Calculated properties

Ga3AlP4 [P-4m2] by DFT-LDA → Voigt–Reuss–Hill shear modulus 54.38 GPa, Hill-averaged Young's modulus 135.7 GPa, elastic tensor component C$_{11}$ 172.5 GPa, elastic tensor component C$_{12}$ 32.89 GPa, elastic tensor component C$_{13}$ 64.37 GPa
CsCoGeO$_4$ [Pna2$_1$] by r2SCAN meta-GGA → magnetic moment per atom 0.00 μB per atom
CdAl [Fd$\bar{3}$m] by DFT-LDA → lowest optical-branch frequency at the BZ center (negative for an imaginary mode) 103.8 cm-1
HfTa2C3 [Immm], +2.25% biaxial strain in the (001) plane by DFT (PBEsol) → D(E) averaged from about 0.2 eV below to about 0.2 eV above E$_F$ 0.270 states/eV per atom, strain energy 22.93 meV atom⁻¹, mean in-plane stress (negative in compression) 13.85 GPa
La$_4$HfTi$_3$O$_{14}$ [R$\bar{3}$m], -3.6% biaxial strain in the (0001) plane by r2SCAN0 → computed energy gap 5.62 eV
PtNi$_5$Al$_2$ [R$\bar{3}$m], at 2 GPa by DFT (PBE) → length of lattice vector a 4.066 Å, unit cell dimension c 20.10 Å, density 9.392 g/cm³, mean NN distance 2.430 Å, shortest Ni–X distance (X in the first shell) 2.372 Å, maximum distance from Ni to its first-shell neighbors 3.055 Å
cubic perovskite KZnF$_3$ by r2SCAN meta-GGA → electron effective mass m* 0.46 m_e
4H-SiC [P63mc], at 5 GPa by CHGNet 0.3.0 (machine-learned potential) → mean atomic volume 10.3 Å3/atom [experimental value: SiC (R3m) at ambient pressure: volume = 10.33 Å³/atom (diffraction)]
Cu3Ag3Sn2 [P4mm], -3% biaxial strain in the (001) plane by r2SCAN meta-GGA → strain perpendicular to the (001) plane 5.122 %
SnSi3 [P-4m2] by GW (G₀W₀@PBE) → computed energy gap 0.62 eV
rocksalt KCl, at 1 GPa by r2SCAN meta-GGA → melting temperature 1142 K [experimental value: KCl (sylvite, Fm-3m) at ambient pressure: melting point = 1049 K]
Hf$_2$ZrNbO$_8$ [P$\bar{4}$m2] by r2SCAN meta-GGA (remark: doubtful: it includes the strain energy of another functional's geometry) → ΔE$_f$ -3.49 eV atom⁻¹
KEuHfNbO$_6$ [P4/nmm] by SevenNet-0 (machine-learned potential) → mean atomic volume 13.8 Å3/atom
MoO$_3$-II [P2$_1$/m] by rev-vdW-DF2 → ΔE (vs. Pnma phase) 0.07 meV atom⁻¹
Pd [Fm-3m] by r2SCAN meta-GGA → mean atomic volume 14.9 Å3/atom [experimental value: volume = 14.75 Å³/atom (diffraction)]
GaSb$_2$ [Pa$\bar{3}$] by r2SCAN meta-GGA → mean atomic volume 26.5 Å3/atom
Hg$_2$PBr [R3m], +3% biaxial strain in the (0001) plane by PBE+D3(BJ) → D(E) averaged from about 0.2 eV below to about 0.2 eV above E$_F$ 0.114 states/eV per atom, strain energy 13.76 meV atom⁻¹, mean in-plane stress (negative in compression) 2.339 GPa
SnCdZn2O4 [Pm] by DFT (PBEsol) (remark: doubtful) → hole effective mass (harmonic mean over directions) 0.756 m_e
AlTaO$_4$ [Cmc2$_1$] by DFT (PBEsol) → mean atomic volume 11.9 Å3/atom [experimental value: AlTaO4 (C2/m): volume = 11.73 Å³/atom (diffraction)]
In$_6$WO$_{12}$ [R$\bar{3}$], -1% uniaxial strain along [1-100] by SevenNet-l3i5+D3(BJ) (machine-learned potential) → strain energy 0.546 meV atom⁻¹, uniaxial stress (+ tensile, − compressive) -1.370 GPa
ScYO$_3$ [R3c] by DFT (PBE) → mean atomic volume 13.1 Å3/atom
InAlPSb [R3m], +1% biaxial strain in the (0001) plane by r2SCAN meta-GGA (remark: without LO-TO splitting) → ω$_{max}$(Γ) 413 cm-1
SrCaZrTiO$_6$ [P4/n], +2.4% uniaxial strain along [110] by PET-OMat-S (machine-learned potential) → mean atomic volume 13.0 Å3/atom
BO2N, sheet, +1% uniaxial strain in its plane, at right angles to a shortest lattice vector by rev-vdW-DF2 (remark: doubtful) → CBM depth below vacuum 7.39 eV
cubic KAlO$_2$ by DFT (PBE) → mean atomic volume 16.5 Å3/atom [experimental value: KAlO2 (Pbca): volume = 14.35 Å³/atom (300 K, diffraction)]
LaTe [Fm$\bar{3}$m], on the lattice of LaSe by DFT (PBEsol) → D(E) averaged from about 0.2 eV below to about 0.2 eV above E$_F$ 0.531 states/eV per atom, Fermi velocity averaged over the Fermi surface 8.156 10⁵ m/s, elastic tensor component C$_{11}$ 342.3 GPa, elastic tensor component C$_{12}$ 25.70 GPa, elastic tensor component C$_{44}$ -1.17 GPa
Mg$_2$AgSn$_2$ [I4$_1$/amd], +1.5% biaxial strain in the (100) plane by DFT (PBEsol) → D(E) averaged from about 0.2 eV below to about 0.2 eV above E$_F$ 0.425 states/eV per atom, mean in-plane stress (negative in compression) 1.097 GPa
orthorhombic PdGe by r2SCAN meta-GGA → D(E) averaged from about 0.2 eV below to about 0.2 eV above E$_F$ 0.240 states/eV per atom
cuprite (Cu$_2$O) by HSE06 hybrid DFT → computed energy gap 1.96 eV [experimental value: band gap = 2.02 eV]
ordered InSb$_{0.5}$P$_{0.5}$ [P$\bar{4}$m2] by PET-OMAD-S (machine-learned potential) → ΔE$_f$ -0.10 eV atom⁻¹
BaCaFeNbO6 [F-43m] by CHGNet 0.3.0 (machine-learned potential) (remark: not the ground state) → lowest optical-branch frequency at the BZ center (negative for an imaginary mode) -178.0 cm-1
TiTaCo$_3$Al$_3$ [R$\bar{3}$m] by SCAN (remark: doubtful: it includes the strain energy of another functional's geometry) → ΔE$_f$ -0.24 eV atom⁻¹